DFT results

| formula | symmetry | method | formation energy [eV/atom] | experimental value |
|---|---|---|---|---|
| Rh<sub>2</sub>TaSn | I4/mmm | DFT (r2SCAN) | -0.5 | - |
| Ba<sub>3</sub>Nb<sub>2</sub>O<sub>7</sub> | Cmmm | r²SCAN+rVV10 | -3.1 | - |
| Ca<sub>3</sub>Pm<sub>2</sub>UN<sub>6</sub> | C2/m | DFT (r2SCAN) | -1.6 | - |
| Zr<sub>2</sub>Au<sub>3</sub>Al<sub>4</sub> | Cmce | DFT (r2SCAN) | -0.6 | - |
| CrF<sub>5</sub> | C2/c | r²SCAN+U+rVV10 | -2.2 | CrF5 (Pbcm): formation enthalpy -1244 kJ/mol (give or take 0.021, at 298 K, from gas-phase and heterogeneous equilibria) |
| Li<sub>2</sub>YPuS<sub>4</sub> | P2/m | DFT (r2SCAN) | -2.0 | - |
| CsLaTeBr<sub>2</sub> | Cmcm | r²SCAN+rVV10 | -2.0 | - |
| C<sub>2</sub>H<sub>3</sub>KN<sub>8</sub>O<sub>2</sub> | P-1 | r²SCAN+rVV10 | -0.2 | - |
| V<sub>2</sub>Ru | P-3m1 | DFT (r2SCAN) | -0.4 | - |
| LaBe<sub>13</sub> | Fm-3c | DFT (r2SCAN) | -0.1 | - |
| Fe3Sn2Ge | P6/mmm | DFT (r2SCAN) | 0.1 | - |
| CsK<sub>2</sub>InCl<sub>6</sub> | R3 | r²SCAN+rVV10 | -2.0 | - |
| Sr2AgAu4Zn3 | P-4m2 | DFT (r2SCAN) | -0.5 | - |
| CeCo12B6 | R-3m | DFT (r2SCAN) | -0.3 | - |
| LiSrPaSe<sub>4</sub> | Imma | r²SCAN+rVV10 | -1.7 | - |
| Y<sub>2</sub>Rh<sub>2</sub>Ge | C2/c | DFT (r2SCAN) | -0.9 | - |
| CoGeAs | P2<sub>1</sub>/c | DFT (r2SCAN) | -0.1 | - |
| Y<sub>3</sub>Zn<sub>3</sub>Al<sub>8</sub> | Immm | DFT (r2SCAN) | -0.4 | - |
| YHfPt<sub>4</sub>Ga<sub>2</sub> | P-6m2 | DFT (r2SCAN) | -1.1 | - |
| NpPu3S4 | Pm-3m | DFT (r2SCAN) | -2.1 | - |
| Mn2Pd8Zn | C2/m | DFT (r2SCAN) | -0.4 | - |
| Pb<sub>3</sub>CdCl<sub>8</sub> | C222 | r²SCAN+rVV10 | -1.4 | - |
| Zn(NH<sub>3</sub>)<sub>2</sub>Cl<sub>2</sub> | Ima2 | r²SCAN+rVV10 | -0.8 | Zn(NH3)2Cl2 (orthorhombic, Imma): formation enthalpy -699 kJ/mol |
| CsKAgBr4 | Cmcm | r²SCAN+rVV10 | -1.3 | - |
| Zr<sub>3</sub>Ta<sub>3</sub>FeGa<sub>2</sub> | P-62m | DFT (r2SCAN) | -0.3 | - |
| YPd<sub>5</sub>Al | P4/mmm | DFT (r2SCAN) | -0.8 | - |
| Ca3Y2NpN6 | C2/m | DFT (r2SCAN) | -1.6 | - |
| Tl<sub>3</sub>Fe<sub>2</sub>Se<sub>4</sub> | C2/m | r²SCAN+rVV10 | -0.4 | - |
| CaY<sub>5</sub>Ru<sub>4</sub> | P4/mmm | DFT (r2SCAN) | -0.3 | - |
| NdBiI₆ | C2 | r²SCAN+rVV10 | -1.1 | - |
| NbV<sub>6</sub>W | Amm2 | DFT (r2SCAN) | 0.0 | - |
| ScPt<sub>3</sub>Zn<sub>2</sub> | P4/mmm | DFT (r2SCAN) | -0.8 | - |